1. ScSeBr in Pmmn: r2SCAN+rVV10 energy of formation -2.0 eV/atom
2. AuMn2Ca2P3 in P3m1: r2SCAN+rVV10 energy of formation -1.0 eV/atom
3. Sn3Ca in Pm-3m: PBE energy of formation -0.4 eV/atom; vs experiment: formation enthalpy -179.9 kJ/mol (powder, 298 K, experimental value quoted from Kubaschewski and Villa)
4. W4RbS8 in P-1: r2SCAN+rVV10 energy of formation -0.9 eV/atom